First-principles data

## Cu5FBr4 (I4/mmm), at 3 GPa
GFN1-xTB (tight binding) results
theoretical minimum direct band gap: 0.898 eV

## CdZn3Se2Te2 (Pm), -2.4% equibiaxial strain in (001)
HSE06@PBE results
theoretical minimum direct band gap: 1.376 eV

## InAl2P3 (P3m1)
GW (G0W0 from PBE) results
theoretical minimum direct band gap: 2.428 eV

## Cd2Zn3S3Se2 (R3m)
r²SCAN results
theoretical minimum direct band gap: 1.745 eV

## ScInN2 (R-3m)
SCAN results
theoretical minimum direct band gap: 3.049 eV

## In2HfSiO7 (Cm)
HSE06@PBE results
theoretical minimum direct band gap: 4.402 eV

## lead titanate (Amm2), in the PbZrO3 lattice
PBEsol results
theoretical minimum direct band gap: 2.739 eV

## Tl2In2IClBr2 (P4mm)
PBEsol results
theoretical minimum direct band gap: 1.429 eV

## Pb2GeSe3 (P-3m1), +3.6% shear deformation between [0001] and [1-100]
r²SCAN results
remark: doubtful: the gap is so narrow that the bands may be crossed or inverted
theoretical minimum direct band gap: 0.233 eV

## germanium monosulfide, free-standing 2D crystal, in-plane uniaxial ε = +2.4%, ⊥ shortest lattice translation
LDA results
theoretical minimum direct band gap: 1.541 eV

## GeSi2O6 (C222)
PBE0@PBE results
theoretical minimum direct band gap: 7.203 eV

## MnSbS3 (R-3), -2.4% biaxial strain in the (0001) plane, other dimensions held
rVV10 results
theoretical minimum direct band gap: 0.585 eV

## InAlBN3 (P3m1)
WC results
theoretical minimum direct band gap: 0.800 eV

## cadmium chloride, free-standing 2D crystal
LAK results
theoretical minimum direct band gap: 4.756 eV

## KLaTe2 (R-3m), -2% axial strain in the [1-100] direction
PBE0@PBE results
theoretical minimum direct band gap: 3.400 eV

## Al2SeS, free-standing 2D crystal
HSE06@PBE results
theoretical minimum direct band gap: 3.452 eV

## Mg2ZnO3 (P-3m1)
HSE03 results
theoretical minimum direct band gap: 4.761 eV

## Ga4TeSeS2 (P3m1), +0.8% equibiaxial strain in (0001)
HSE06@PBE results
theoretical minimum direct band gap: 1.046 eV

## In2GaAlS6 (R3), at 4 GPa
GW (G0W0 from PBE) results
theoretical minimum direct band gap: 1.994 eV

## Cu2Sc2S3Se (C2), -3% [100] uniaxial strain, lateral dimensions fixed
PBE0 results
theoretical minimum direct band gap: 3.019 eV

## ZrTeO4 (Cmmm)
LDA results
theoretical minimum direct band gap: 1.647 eV

## Na4SeSO8 (F222), -2.4% axial strain in the [100] direction
HSE06+D3(BJ) results
theoretical minimum direct band gap: 6.026 eV

## MgZnSi2O6 (R3), +1.5% equibiaxial strain in (10-10)
PBEsol results
theoretical minimum direct band gap: 4.426 eV

## yttrium tantalate (P-4m2), at 5 GPa
GW (G0W0 from PBE) results
theoretical minimum direct band gap: 4.183 eV
experiment: YTaO4 (C2/c) at ambient pressure: band gap 5.0 eV (transmittance)